{"compound": "monoclinic Cs₃CoGe₂O₇", "space_group": "C2/c", "method": "DFT-r2SCAN", "highest spin moment of any atom [μB]": 2.970}
{"compound": "cubic MnGa₂O₄", "space_group": "Fd3̄m", "method": "DFT-r2SCAN", "remark": "not the ground state", "highest spin moment of any atom [μB]": 4.464, "expt.": "ordered moment = 3.6 μB (cubic, for Mn, 4.2 K)"}
{"compound": "monoclinic Cs₃NaFe₂F₈", "space_group": "C2", "method": "PBE+U", "highest spin moment of any atom [μB]": 3.760}
{"compound": "hexagonal MgMn₆Sn₆", "space_group": "P6/mmm", "method": "optB88-vdW", "highest spin moment of any atom [μB]": 2.242, "expt.": "ordered moment = 2.32 μB (powder, for Mn, 2 K, neutron diffraction)"}
{"compound": "spinel Co₂AlO₄", "method": "DFT-PBEsol", "highest spin moment of any atom [μB]": 2.752}
{"compound": "monoclinic Zn₃BiFeO₆", "space_group": "Cm", "method": "PBE+U", "highest spin moment of any atom [μB]": 4.240}
{"compound": "tetragonal EuPd₂Sn₂", "space_group": "P4/nmm", "system": "biaxial ε∥ = -1.5%, (100) plane", "method": "DFT-PBEsol", "highest spin moment of any atom [μB]": 6.517, "energy relative to the unstrained structure [meV atom⁻¹]": 4.567, "average in-plane stress (tensile positive) [GPa]": -2.187}
{"compound": "orthorhombic Sr₄Mn₂TlO₉", "space_group": "Fmm2", "method": "DFT-r2SCAN", "highest spin moment of any atom [μB]": 3.270}
{"compound": "tetragonal CsGaRe₂O₆", "space_group": "P4/mmm", "method": "DFT-PBEsol", "remark": "doubtful", "highest spin moment of any atom [μB]": 0.111}
{"compound": "CsNaVO3", "space_group": "Cmcm", "method": "PBE+U", "highest spin moment of any atom [μB]": 1.070}
{"compound": "tetragonal Sr₂RuSnO₆", "space_group": "I4/m", "method": "DFT-r2SCAN", "highest spin moment of any atom [μB]": 1.150}
{"compound": "orthorhombic Fe₄PbMn₃O₁₂", "space_group": "Immm", "method": "PBE+U", "highest spin moment of any atom [μB]": 4.250}
{"compound": "CrFeNi4O8", "space_group": "C2/m", "method": "DFT-r2SCAN", "highest spin moment of any atom [μB]": 4.010}
{"compound": "orthorhombic SrCaNiF₆", "space_group": "Aea2", "method": "PBE+U", "highest spin moment of any atom [μB]": 1.840}
{"compound": "Pb2FeTaO6", "space_group": "Fm-3m", "method": "r2SCAN0", "highest spin moment of any atom [μB]": 4.315, "expt.": "Pb2FeTaO6 (alloy, R3m): ordered moment = 3.08 μB (for Fe, 10 K, neutron powder diffraction)"}
{"compound": "PbNiCl4", "space_group": "C2/m", "method": "rev-vdW-DF2", "highest spin moment of any atom [μB]": 1.441}
{"compound": "trigonal Li₂MnF₆", "space_group": "P3̄1c", "system": "opposite spins on successive (0001) layers", "method": "PBE+U", "highest spin moment of any atom [μB]": 2.956}
{"compound": "monoclinic CoCl₂", "space_group": "C2/m", "method": "r2SCAN+rVV10", "highest spin moment of any atom [μB]": 2.597, "expt.": "CoCl2 (rhombohedral, R-3m): ordered moment = 3.1 μB (for Co, neutron diffraction)"}
{"compound": "tetragonal Cs₂MnV₄O₁₃", "space_group": "I4mm", "method": "DFT-r2SCAN", "highest spin moment of any atom [μB]": 2.450}
{"compound": "FeCr2O4", "space_group": "Fd-3m", "system": "+1% uniaxial strain along [110]", "method": "DFT-PBEsol", "highest spin moment of any atom [μB]": 3.019, "energy relative to the unstrained structure [meV atom⁻¹]": 0.619, "σ (uniaxial, tension positive) [GPa]": 1.960}
{"compound": "cubic SrZrFe₄", "space_group": "F4̄3m", "system": "under 16 GPa", "method": "DFT-PBE", "highest spin moment of any atom [μB]": 1.784}
{"compound": "trigonal Ag₆TiMn₂F₁₈", "space_group": "P3̄m1", "method": "PBE+U", "highest spin moment of any atom [μB]": 3.280}
{"compound": "hexagonal Lu₃Co₆Ni₂Ga", "space_group": "P6₃/mmc", "method": "DFT-PBE", "highest spin moment of any atom [μB]": 1.190}
{"compound": "rhombohedral Eu₅Co₂C₆", "space_group": "R3̄m", "method": "PBE+U", "highest spin moment of any atom [μB]": 6.880}